Calculated properties

Q: What does PBE+D3(BJ) give for β-LiAl (Fd-3m, No. 227) (+3% strain along [001], no Poisson relaxation) (remark: without LO-TO splitting)?
A: The highest optical phonon frequency at Γ is 384 1/cm.

Task: estimate the PBEsol result for Li3Fe3TeO8 (R-3m) (+0.8% uniaxial strain along [0001]).
Answer: net magnetic moment μ 0.87 μB/atom

Q: What does BLYP give for the hafnium vanadium titanium oxide HfVTi2O8 (P422, No. 89)?
A: The net magnetic moment μ is 0.08 μB/atom.

Task: estimate the MACE-MPA-0 (machine-learned potential) result for the hafnium cobalt boride HfCoB (P-62m, No. 189) (remark: without LO-TO splitting).
Answer: highest optical phonon frequency at Γ 478 1/cm

Task: estimate the PBEsol+D3 result for Li2GeO3 (Cmc21, No. 36) ((001) in-plane biaxial strain of -1.6%).
Answer: computed band gap 3.69 eV
As measured, unstrained Li2GeO3 (Cmc21) has an optical gap of 6.0 eV.

Q: What does PBE give for Sc3InN4 (C2/m) (-1.5% uniaxial strain along [001])?
A: The volume per atom is 11.8 Å^3/atom.

Task: estimate the MACE-MPA-0 (machine-learned potential) result for ErBi2O4Cl (P4/mmm, No. 123).
Answer: G_VRH 30.77 GPa, Young's modulus (Voigt–Reuss–Hill average) 80.41 GPa, C11 165.5 GPa, C12 86.18 GPa, C13 33.31 GPa and C33 70.70 GPa

Task: estimate the PBEsol result for Si5Ge3 (P-43m).
Answer: formation energy 0.01 eV atom⁻¹

Q: What does PET-MAD-S 1.6 (machine-learned potential) give for Hf3Nb2WN6 (Cmmm) (at 10 GPa)?
A: The volume per atom is 10.7 Å^3/atom.

Task: estimate the LAK result for Bi3SbTe6 (R3m, No. 160) ((001) in-plane biaxial strain of +1%).
Answer: computed band gap 0.38 eV

Q: What does PBEsol give for rhombohedral Al4C3 (R-3m, No. 166) (+2% strain applied along the [0001] axis)?
A: The strain energy per atom is 4.973 meV per atom and the axial stress under uniaxial loading (tensile positive) is 6.792 GPa.

Task: estimate the SevenNet-0 (machine-learned potential) result for intermetallic Co4NiAl5 (P4/m, No. 83).
Answer: volume per atom 11.7 Å^3/atom

Q: What does MACE-MPA-0 (machine-learned potential) give for Cs2ZrBr3I3 (R3m, No. 160) ((0001) in-plane biaxial strain of +3%)?
A: The strain energy per atom is 2.966 meV per atom and the average in-plane stress (tensile positive) is 0.306 GPa.

Task: estimate the PET-OMat-S (machine-learned potential) result for NiAl2O4 (Fd-3m) (+0.75% uniaxial strain along [110]).
Answer: strain energy per atom 0.313 meV per atom and axial stress under uniaxial loading (tensile positive) 1.462 GPa

Q: What does MACE-MPA-0 (machine-learned potential) give for VW3MoC4N (Cm, No. 8) (+0.75% strain applied along the [100] axis)?
A: The volume per atom is 10.1 Å^3/atom.

Task: estimate the MS2 result for the sodium silver indium sulfide NaAgIn2S4 (C2/m, No. 12) (remark: doubtful: it includes the strain energy of another functional's geometry).
Answer: formation energy -0.65 eV atom⁻¹

Q: What does LDA give for fcc La (Fm-3m)?
A: The near-Fermi-level density of states (DOS, window half-width ≈ 0.2 eV) is 1.703 states/eV per atom, the avg. Fermi velocity v_F is 4.456 10⁵ m/s and the ΔE vs. HCP is -34.04 meV per atom.

Q: What does PBE+D3(BJ) give for intermetallic Ag2CuAl (P4/mmm, No. 123) (remark: doubtful: it includes the strain energy of another functional's geometry)?
A: The formation energy is -0.04 eV atom⁻¹.

Q: What does PBE give for Sc2GaN3 (I4/mmm)?
A: The computed lowest direct band-gap energy E_dir is 0.517 eV.

Task: estimate the LDA result for B1 HfN.
Answer: near-Fermi-level density of states (DOS, window half-width ≈ 0.2 eV) 0.292 states/eV per atom, avg. Fermi velocity v_F 11.28 10⁵ m/s, G_VRH 181.4 GPa, Young's modulus (Voigt–Reuss–Hill average) 455.6 GPa, C11 699.2 GPa and C12 116.3 GPa
In experiments on it, the shear modulus is 141 GPa (isotropic average), the Young's modulus is 530 GPa (fcc), the C11 is 679 GPa (rock salt) and the C12 is 119 GPa (rock salt).

Task: estimate the HSE06 result for a two-dimensional crystal of vanadium tin selenide VSnSe4 (uniaxial strain ε_yy = +1%, y in-plane and ⊥ shortest lattice vector) (remark: doubtful: this k-mesh is coarse for a metal).
Answer: vacuum work function 5.62 eV

Task: estimate the vdW-DF-C09 result for cubic BaMoO3 ((110) in-plane biaxial strain of +2%).
Answer: volume per atom 13.4 Å^3/atom

Task: estimate the MACE-MPA-0 (machine-learned potential) result for Sc6InSnC2 (Fm-3m).
Answer: volume per atom 18.6 Å^3/atom

Q: What does LDA give for intermetallic TaRuCoAl (P4mm, No. 99)?
A: The formation energy is -0.51 eV atom⁻¹.

Task: estimate the PBE result for the indium aluminum oxide InAlO3 (Cm, No. 8).
Answer: computed band gap 2.11 eV

Task: estimate the optB86b-vdW result for Sn (Pm-3m) (at 8 GPa).
Answer: near-Fermi-level density of states (DOS, window half-width ≈ 0.2 eV) 0.508 states/eV per atom and avg. Fermi velocity v_F 13.74 10⁵ m/s

Q: What does GFN1-xTB (tight binding) give for 2H-WSe2 (P63/mmc, No. 194) ((0001) in-plane biaxial strain of -0.5%)?
A: The volume per atom is 18.7 Å^3/atom.
In the lab, unstrained WSe2 (P63/mmc) shows a volume of 20.15 Å³/atom (diffraction).

Task: estimate the PBEsol result for ordered Hf0.75Zr0.25O2 (Pmm2, No. 25) (+1% strain applied along the [001] axis).
Answer: effective mass of electrons 0.96 m_e

Q: What does LDA give for YAg3B (Pm-3m)?
A: The near-Fermi-level density of states (DOS, window half-width ≈ 0.2 eV) is 0.390 states/eV per atom.

Q: What does PBE give for a two-dimensional crystal of zirconium telluride ZrTe2?
A: The average nearest-neighbor distance is 2.917 Å, the thickness between the outermost atoms is 3.606 Å, the lattice parameter a is 3.972 Å and the Zr-site bond length averaged over the 6 nearest neighbours is 2.917 Å.

Task: estimate the SevenNet-0 (machine-learned potential) result for intermetallic Y2Zr3Al3 (Amm2, No. 38).
Answer: frequency of the lowest Γ-point optical mode (negative values denote imaginary frequencies) 57.12 1/cm

Task: estimate the PBE+U result for the bismuth chromium oxide BiCrO3 (R32, No. 155) (-1% strain applied along the [0001] axis).
Answer: maximum site-projected spin moment 2.947 μ_B
When unstrained BiCrO3 (monoclinic distorted perovskite, C2/c) is measured, the ordered moment is 2.55 μB (powder, for Cr, neutron diffraction).